VTaGe4 in Pmc21, uniaxially strained by +2% along [001]
functional: SevenNet-0 (machine-learned potential)
energy relative to the unstrained cell: 1.937 meV/atom
uniaxial stress, positive in tension: 1.902 GPa

Al3GaO6 in R3
functional: PBE0@PBE
theoretical band gap: 7.42 eV
experiment: Al3GaO6 (alloy, R-3c): band gap 7.88 eV (film, XPS energy-loss onset)

sodium hydride in Fm-3m, (001) biaxial strain, ε = -0.5%
functional: PBEsol
static dielectric constant: 9.5

SnSSe, 2D sheet, biaxial in-plane strain ε = +1%
functional: SCAN
remark: doubtful
ionization energy: 6.82 eV

fcc copper
functional: RPBE
bulk modulus: 123 GPa
experiment: bulk modulus 140 GPa (fcc)

CdZnGa4O8 in F-43m
functional: PBE
theoretical band gap: 1.83 eV

ordered WS1.25Se0.75 in P3m1, (0001) biaxial strain, ε = -1%
functional: GFN1-xTB (tight binding)
volume: 17.4 Å³ per atom

cubic perovskite RbZnF3 in Pm-3m, +1.5% biaxial strain in the (111) plane
functional: PBE
remark: without LO-TO splitting
highest zone-center phonon: 317 cm⁻¹